Simulation summary

DFT-r2SCAN predicts that intermetallic LaYMg$_4$Cd$_2$ (space group P4/mmm) has a volume of 24.0 Å³/atom.

DFT-HSE06 predicts that the yttrium iridium boride YIr$_3$B$_2$ (space group P6/mmm) has a volume of 13.2 Å³/atom. When YIr3B2 (C2/m) is measured, the volume is 13.18 Å³/atom (diffraction).

DFT-r2SCAN predicts that intermetallic Fe$_5$Co$_2$Pt$_2$Ni (space group P4mm) has a volume of 12.5 Å³/atom.

DFT-r2SCAN gives the cadmium beryllium sulfide CdBe$_2$S$_3$ (space group Cc) a volume of 17.5 Å³/atom.

MACE-MPA-0 (machine-learned potential) gives Cu$_2$Ca$_6$N$_4$SO (space group I4/mmm) a volume of 16.5 Å³/atom.

DFT-r2SCAN gives In$_3$Te$_2$S$_2$ (space group P$\bar{1}$) a volume of 26.8 Å³/atom.

DFT-r2SCAN gives SnCs$_2$Cl$_4$Br$_2$ (space group I4/mmm) a volume of 33.6 Å³/atom.

PET-OMAD-S (machine-learned potential) predicts that ordered Cd$_{0.75}$Hg$_{0.25}$Se (space group Pmc2$_1$) has a volume of 28.3 Å³/atom.